Task: estimate the HSE06@PBE result for cubic KBH4 in F-43m (+2% uniaxial strain along [110], other dimensions held).
Answer: theoretical smallest direct gap 7.627 eV

Task: estimate the PBE result for rock-salt CaO in Fm-3m (+1% biaxial strain in the (001) plane).
Answer: static εr 17.4
As measured, unstrained CaO (Fm-3m) has a static permittivity of 11.8 (283 K, at 2 MHz).

Task: estimate the MACE-MPA-0 (machine-learned potential) result for Li₂CrSe₂ in P4̄m2.
Answer: softest optical mode frequency at q = 0 (negative if unstable) 86.86 1/cm

Q: What does HSE06@PBE give for KH₂PO₃S in Cm (+3% biaxial strain in the (100) plane, other dimensions held)?
A: The theoretical smallest direct gap is 5.813 eV.

Task: estimate the GFN1-xTB (tight binding) result for NbWMo₂Se₈ in Pmm2 (+0.8% biaxial strain in the (010) plane).
Answer: density of states within about 0.4 eV of the Fermi energy 0.308 states/eV per atom, energy relative to the unstrained structure 1.224 meV/atom and average of the two in-plane principal stresses (tension taken as positive) 1.203 GPa

Q: What does rev-vdW-DF2 give for PtBrCl in Cc (+0.5% biaxial strain in the (010) plane)?
A: The longest center-to-vertex distance in the Br coordination polyhedron is 2.438 Å and the (010) out-of-plane strain is -0.420 %.

Q: What does HSEsol give for anatase TiO₂ (-3% biaxial strain in the (100) plane, other dimensions held)?
A: The theoretical smallest direct gap is 4.058 eV.
Experimentally, unstrained TiO2 (anatase, I41/amd) has a smallest direct gap of 3.5 eV.

Q: What does r2SCAN give for rock-salt TiN in Fm-3m (remark: without LO-TO splitting)?
A: The highest-frequency Γ mode without LO–TO splitting is 520 1/cm.

Task: estimate the LDA result for NbTi2Mo3N6 in P3m1 (at 2.5 GPa).
Answer: density of states within about 0.4 eV of the Fermi energy 0.530 states/eV per atom

Q: What does LAK give for PbSi2Ge3 in P3m1 (+2.25% biaxial strain in the (0001) plane)?
A: The atomic volume is 26.7 Å³/atom.

Q: What does WC give for ScIn₂GaO₆ in R3?
A: The effective mass of electrons is 0.29 m0.

Q: What does SevenNet-0 (machine-learned potential) give for Li₂TaSbO₆ in R3̄ (remark: without LO-TO splitting)?
A: The highest-frequency Γ mode without LO–TO splitting is 816 1/cm.

Q: What does PBEsol give for LiAg₃Cl₄ in C2/m (-1.5% biaxial strain in the (001) plane)?
A: The effective mass of electrons is 0.30 m0.

Q: What does PBEsol give for pyrite-type CdSe₂?
A: The effective mass of electrons is 0.38 m0.

Q: What does PBEsol give for hexagonal diamond Si (+0.5% biaxial strain in the (10-10) plane)?
A: The energy relative to the unstrained structure is 0.651 meV/atom and the average of the two in-plane principal stresses (tension taken as positive) is 1.049 GPa.

Task: estimate the PBE result for Al₂PSb in R3m (-0.5% biaxial strain in the (0001) plane).
Answer: energy relative to the unstrained structure 0.602 meV/atom and average of the two in-plane principal stresses (tension taken as positive) -0.683 GPa

Task: estimate the r²SCAN+D3(BJ) result for InAl3Sb2As2 in Amm2.
Answer: atomic volume 27.0 Å³/atom

Q: What does vdW-DF-cx give for 2H-MoTe2 in P63/mmc (+3.6% uniaxial strain along [1-100])?
A: The atomic volume is 25.6 Å³/atom.
Experiment gives unstrained MoTe2 (P63/mmc) a volume of 24.96 Å³/atom (diffraction).

Task: estimate the PET-OMat-S (machine-learned potential) result for zinc blende CdS in F4̄3m (-1% uniaxial strain along [001]).
Answer: energy relative to the unstrained structure 0.205 meV/atom and uniaxial stress σ (positive in tension) -0.266 GPa

Task: estimate the PET-OMat-S (machine-learned potential) result for CoRu₃AgCd₃ in P4mm.
Answer: E_form 0.34 eV/atom

Q: What does PBE+D3 give for ZnSnS₃ in R3c (remark: doubtful: it includes the strain energy of another functional's geometry)?
A: The structural energy difference relative to the P3m1 form is 9.76 meV/atom.

Task: estimate the LDA result for CoNi3Si8 in R-3m (+2% uniaxial strain along [100], other dimensions held).
Answer: average nearest-neighbor distance ⟨dNN⟩ 2.297 Å, d_min(Si–first shell) 2.260 Å and longest center-to-vertex distance in the Si coordination polyhedron 2.686 Å

Q: What does PBE give for tetragonal PbTiO₃ in P4mm (-0.8% biaxial strain in the (001) plane) (remark: doubtful: it relaxed to a cell whose proportions differ from the given one's by over 8%)?
A: The energy relative to the unstrained structure is 0.931 meV/atom and the average of the two in-plane principal stresses (tension taken as positive) is -1.332 GPa.

Q: What does LDA give for CdMg₅Te₆ in C2 (-1% uniaxial strain along [010])?
A: The atomic volume is 25.6 Å³/atom.

Q: What does HSEsol give for Pb₃Zr₂TiO₉ in Pm (-1% biaxial strain in the (001) plane)?
A: The theoretical smallest direct gap is 4.098 eV.

Task: estimate the PBE result for RhNiAl₂ in P4/mmm.
Answer: atomic volume 13.0 Å³/atom

Task: estimate the AM05 result for AuAgCd₂Pb₂ in F222 (remark: doubtful).
Answer: density of states within about 0.2 eV of the Fermi energy 0.362 states/eV per atom

Q: What does r2SCAN give for Ag₅In₄Sn in Cm (-1% biaxial strain in the (010) plane)?
A: The atomic volume is 21.4 Å³/atom.

Q: What does PBE give for MgY₂S₄ in P6̄m2?
A: The effective mass of electrons is 0.77 m0.

Q: What does HSE06 give for ZrSi₂O₆ in C2 (on the lattice of GeSi2O6)?
A: The theoretical smallest direct gap is 7.102 eV.

Q: What does optB88-vdW give for δ-WN in P6̄m2?
A: The atomic volume is 10.3 Å³/atom.
As measured, it has a volume of 10.23 Å³/atom (diffraction).

Q: What does r²SCAN+D3(BJ) give for WNb3Se7Te in P3m1 (-1.5% biaxial strain in the (0001) plane)?
A: The unit cell dimension a is 3.389 Å, the unit cell dimension c is 26.27 Å, the density ρ is 7.262 g/cm^3, the average nearest-neighbor distance ⟨dNN⟩ is 2.586 Å, the d_min(Nb–first shell) is 2.558 Å and the longest center-to-vertex distance in the Nb coordination polyhedron is 2.775 Å.